RbCr(C2O4)2·2H2O in C2/m
functional: r2SCAN+U
cell volume per atom: 12 Å^3/atom
measured: volume 12.22 Å³/atom (293 K, diffraction)